- Ag2SbSe3 (Pnma, orthorhombic): Boltzmann equation in r2SCAN+rVV10 mean relative phonon linewidth at room temperature (BTE, r2SCAN) 12.63 %
- Y3MoO6 (0001) (R-3, rhombohedral): r2SCAN+U surface energy γ 1.41 J m⁻²
- Hf2Sb3Te (Cm): r2SCAN+rVV10 G 51 GPa, elastic modulus 128 GPa
- POBr3 (phosphorus oxybromide) (Pnma, orthorhombic), (110) surface: r2SCAN+rVV10 surface energy γ 0.14 J m⁻²
- Heusler ScCu2Ga (Fm-3m): r²SCAN magnetic moment per atom 0.00 μ_B/atom
- Sr2ZnAl (R3m, rhombohedral): r2SCAN+rVV10 calculated band gap Eg 0.00 eV
- SrGa12O19 (strontium hexagallate) (P63mc, hexagonal): r²SCAN mean free path above which phonons carry half of the heat at room temperature (Boltzmann transport, r²SCAN) 3.3 nm, four-phonon contribution to the total scattering rate of heat-carrying phonons at room temperature (BTE, r2SCAN) 10.2 %
- ZnMn2Te4 (Fd-3m, cubic): r²SCAN largest atom-resolved magnetic moment 4.13 μB, μ_0M_s 0.49 T, abs((N_↑ − N_↓)/(N_↑ + N_↓)) at EF 99 %, FM stabilisation energy against the most favourable competing order 68 meV per magnetic atom
- NaCaMnO4 (Cmcm, orthorhombic): r2SCAN+U V/N 13.6 Å³ per atom
- cubic pyrochlore yttrium pyrogermanate: r²SCAN (remark: without LO-TO splitting) highest optical phonon frequency at Γ 746 cm-1
- CaGeTe2 (R-3m, rhombohedral): optB86b-vdW V/N 29.5 Å³ per atom
- CdAsP (Pna21, orthorhombic), temperature: 300, mass of: Cd, mass: 48.0: Boltzmann equation in the hybrid HSE06, with Cd's mass set to 48 average lattice thermal conductivity at room temperature from the Boltzmann transport equation (HSE06, mass of one element changed) 9.22 W/m·K, lattice thermal conductivity along the most conductive direction at room temperature from the Boltzmann transport equation (HSE06, atomic mass of one element changed) 10.58 W/m·K, smallest principal value of the HSE06 BTE lattice thermal conductivity tensor at room temperature with the mass of one element artificially altered 8.21 W/m·K, κph along the most conductive direction divided by κph along the least conductive at room temperature (Peierls–Boltzmann equation, HSE06, one element's mass artificially changed) 1.29, average κL without isotope scattering at room temperature (HSE06 BTE, one element's mass modified) 9.28 W/m·K, phonon ⟨Γ/ω⟩ at room temperature (HSE06, BTE, modified mass for one element) 1.16 %
- Cu2ZnSiTeS3 (Cm, monoclinic): Boltzmann equation in r2SCAN coherence fraction κC/(κP + κC) at room temperature from r2SCAN BTE calculations 1.70 %, lattice thermal conductivity anisotropy ratio κ_max/κ_min at room temperature (BTE, r2SCAN) 1.27, κ_lat along the lowest-conductivity axis (T = 300 K, BTE, r²SCAN) 5.11 W/m·K, mean relative phonon linewidth at room temperature (BTE, r2SCAN) 2.92 %, orientation-averaged phonon thermal conductivity at room temperature from r²SCAN Boltzmann transport calculations 5.65 W/m·K
- cubic strontium molybdate(IV) (Pm-3m, cubic): r²SCAN largest atom-resolved magnetic moment 0.78 μB, μ_0M_s 0.00 T, abs((N_↑ − N_↓)/(N_↑ + N_↓)) at EF 0.00 %, FM stabilisation energy against the most favourable competing order -96 meV per magnetic atom
- FeCo5Al4 (R-3m, rhombohedral), u: 7.5, double counting: fixed, bands: r2scan, kelvin: 600: r2SCAN+DMFT at 600 K with U = 7.5 eV and a fixed double counting change in resistivity ρ on lowering the assumed scattering rate from Γ to Γ/10 25 %, S²σ (paramagnetic, DMFT, T = 600 K) 3.8 μW/(cm K²), paramagnetic DMFT electronic thermal conductivity at 600 K 7.7 W/m·K
- HgSn3SbP (P21/m, monoclinic): r2SCAN+rVV10 G 15 GPa, elastic modulus 39 GPa
- La6Fe9Al4As (I4/mcm, tetragonal): r²SCAN (remark: the magnetic order is undecided) largest atom-resolved magnetic moment 2.75 μB, μ_0M_s 0.00 T, abs((N_↑ − N_↓)/(N_↑ + N_↓)) at EF 0.00 %, FM stabilisation energy against the most favourable competing order -2 meV per magnetic atom
- Sc6In2O (P4/mmm, tetragonal): r²SCAN V/N 20.0 Å³ per atom
- Ag2HgSiSe2S2 (230) (Pmn21, orthorhombic): r2SCAN+rVV10 (remark: perhaps lowered by a distortion) surface energy γ 0.34 J m⁻²
- Li2Mn3P9O28 (P-1, triclinic): r²SCAN energy separation from the first inflection point to the first maximum 0.7 eV
- Sc3CoSi3 (C2/m, monoclinic): r²SCAN V/N 16.6 Å³ per atom
- Ba3MnNb2O9 (barium manganese niobate) (P-3m1, trigonal): r²SCAN G 76 GPa, elastic modulus 194 GPa
- Heusler Rh2MnGe: r²SCAN largest atom-resolved magnetic moment 3.87 μB, μ_0M_s 1.06 T, abs((N_↑ − N_↓)/(N_↑ + N_↓)) at EF 83 %, FM stabilisation energy against the most favourable competing order 145 meV per magnetic atom [experiment: net moment 1.16 μB/atom]
- TiFeCoSi (F-43m, cubic): r2SCAN+DMFT at 600 K with a fixed double counting, paramagnetic, with an assumed rate for phonons ρ(T = 600 K) calculated within DMFT 156 μΩ-cm